First-principles data

K9Cu2As4 (space group R-3m) was studied in PBE, where its average volume per atom equals 34 Å3/atom. LiZnAuS2 (space group Pccm) was studied in r²SCAN+rVV10, where its average volume per atom equals 21 Å3/atom. Li3NbO4 (space group Pmn21, no. 31) was studied in PBE, where its average volume per atom equals 12 Å3/atom. Experimentally, Li3NbO4 (C2/m) has a volume of 9.48 Å³/atom (300 K, diffraction). Within r2SCAN, rock-salt LaN (space group Fm-3m, no. 225) is found to have an average volume per atom of 19 Å3/atom. When it is measured, the volume is 18.50 Å³/atom (diffraction). NpNi4Zn (space group F-43m, no. 216) was studied in r2SCAN, where its average volume per atom equals 13 Å3/atom. LaRh3ZnSi (space group P-6m2, no. 187) was studied in r2SCAN, where its average volume per atom equals 17 Å3/atom. Within PBE, TiV2B6 (space group P6/mmm, no. 191) is found to have an average volume per atom of 8 Å3/atom. Within r²SCAN+rVV10, Rb2NaLiTe2 (space group Pccm, no. 49) is found to have an average volume per atom of 34 Å3/atom. Cu2O(SO4) (space group C2/m, no. 12) was studied in r²SCAN+D4, where its average volume per atom equals 12 Å3/atom. In the lab, it shows a volume of 11.94 Å³/atom (diffraction). Ca2MnFe2O8 (space group C2) was studied in r2SCAN, where its average volume per atom equals 12 Å3/atom. Within r²SCAN+rVV10, CsTiBr3 (space group Cmcm, no. 63) is found to have an average volume per atom of 31 Å3/atom. In experiments on CsTiBr3 (P63/mmc), the volume is 32.27 Å³/atom (diffraction). Within r²SCAN+rVV10, Nd(OH)3·H2O (space group P21/m, no. 11) is found to have an average volume per atom of 9 Å3/atom. Within r2SCAN, Rb3MgH5 (space group I4/mcm) is found to have an average volume per atom of 21 Å3/atom. In experiments on Rb3MgH5 (P4/ncc), the volume is 22.23 Å³/atom (diffraction). Within r2SCAN, PbNiF6 (space group R-3) is found to have an average volume per atom of 13 Å3/atom. When it is measured, the volume is 13.71 Å³/atom (diffraction). Sr2CuFeO4 (space group Fmmm) was studied in PBE, where its average volume per atom equals 14 Å3/atom. Within r2SCAN, Al4Mo3O3N6 (space group P321, no. 150) is found to have an average volume per atom of 9 Å3/atom. K2SbBr6 (space group P21/c, no. 14) was studied in r2SCAN, where its average volume per atom equals 34 Å3/atom. Na3Mn2S4 (space group C2, no. 5) was studied in r2SCAN, where its average volume per atom equals 23 Å3/atom. InVCl3 (space group R-3, no. 148) was studied in r²SCAN+U+rVV10, where its average volume per atom equals 27 Å3/atom. BaThBr6 (space group Pmma) was studied in r²SCAN+rVV10, where its average volume per atom equals 31 Å3/atom. GdBiThO2 (space group Cmce, no. 64) was studied in r2SCAN, where its average volume per atom equals 21 Å3/atom. Within r2SCAN, MgV8O9 (space group C2/m, no. 12) is found to have an average volume per atom of 10 Å3/atom. Ba2Ir (space group P-3m1, no. 164) was studied in r²SCAN+rVV10, where its average volume per atom equals 42 Å3/atom. Within PBEsol, SmHg2Ga2 (space group I4/mmm, no. 139) is found to have an average volume per atom of 21 Å3/atom. Within HSE06, BiGaO3 (space group Pcca, no. 54) is found to have an average volume per atom of 14 Å3/atom. Within r²SCANh, CuB4S2 (space group F23) is found to have an average volume per atom of 13 Å3/atom. Sc2FeRh4SiB2 (space group P4/mbm) was studied in r2SCAN, where its average volume per atom equals 12 Å3/atom. CdSiTe3 (space group C2/m, no. 12) was studied in vdW-DF3-opt2, where its average volume per atom equals 33 Å3/atom. Within r2SCAN, BaBe2(BO3)2 (space group Fddd) is found to have an average volume per atom of 11 Å3/atom. When it is measured, the volume is 10.89 Å³/atom (diffraction). MgSe2 (space group Pnnm) was studied in r²SCAN+rVV10, where its average volume per atom equals 23 Å3/atom. Within r2SCAN, CoBe (space group Pm-3m, no. 221) (no spin) is found to have an average volume per atom of 8 Å3/atom. In experiments on CoBe (Pm-3m), the volume is 8.85 Å³/atom (diffraction). ε-NbN (space group P63/mmc) was studied in r2SCAN, where its average volume per atom equals 11 Å3/atom. Measurements on NbN (Fm-3m) find a volume of 10.47 Å³/atom (diffraction).